Simulation summary

crystal, space group, case, functional, remark, volume [Å³ per atom], experimental value
tetragonal Ca2Ir4InGe3, P-4m2, -1.2% axial strain in the [001] direction, r²SCAN, -, 19, -
tetragonal NaLiWO4, I-4, -, PBEsol, -, 16, -
tetragonal Sr2RuSnO6, P4/mmm, -, r²SCAN, doubtful, 13, -
B20 CoSi, P2_13, -, HISS, -, 10, -
LaSO, Cmce, -2.4% biaxial strain in the (010) plane, PBEsol, -, 18, unstrained LaSO (Cmce): volume = 19.43 Å³/atom (diffraction)
orthorhombic GaInPAs, Ima2, -, r²SCAN, -, 24, -
VCu, P4/mmm, -, optPBE-vdW, -, 13, -
YLuH2O2S2, Pm, -1.2% biaxial strain in the (001) plane, r²SCAN, -, 15, -
rhombohedral InAlNAs, R3m, -, PET-OMat-S (machine-learned potential), -, 19, -
monoclinic Cu4LiAl, C2/m, -1% axial strain in the [001] direction, HISS, doubtful: it relaxed to a cell whose proportions differ from the given one's by over 8%, 12, -
monoclinic C12H8AgN5O3, C2, -, r2SCAN+D3(BJ), -, 11, "volume = 11.46 Å³/atom (293 K, diffraction)"
CaRh2, Fd-3m, -, r²SCAN, -, 18, -
trigonal SnTaMoS6, P3m1, -, r2SCAN+rVV10, -, 20, -
tetragonal Au4TeO5, I4mm, -, PBEsol, -, 15, -
monoclinic Cd4GeSiO8, P2/m, -, PET-MAD-S 1.6 (machine-learned potential), -, 11, -
trigonal Na2PtC6N6, P-31m, "(0001) biaxial strain, ε = +1.5%", PBEsol, -, 17, -
D03 Cu3Al, -, -0.5% axial strain in the [111] direction, EAM (force field), -, 11, -
ilmenite-type MnGeO3, -, "(0001) biaxial strain, ε = -1.5%", r²SCAN, -, 10, unstrained MnGeO3 (Pbca): volume = 12.20 Å³/atom (diffraction)
monoclinic In4SiO8, C2/m, at a pressure of 16 GPa, r²SCAN, -, 11, -
monoclinic Si2H8N2, P2_1/c, -, MACE-MPA-0+D3(BJ) (machine-learned potential), -, 11, -
Pb2ZnSnS4, Pmm2, -, SevenNet-0 (machine-learned potential), -, 24, -
monoclinic Tl2CaMn2Te4, C2/m, -, PBEsol, -, 30, -
tetragonal Zr2PdCu, P4/mmm, -1% axial strain in the [110] direction, r²SCAN, -, 18, -
LiGeBiTe3, P3m1, -, r²SCAN, -, 29, -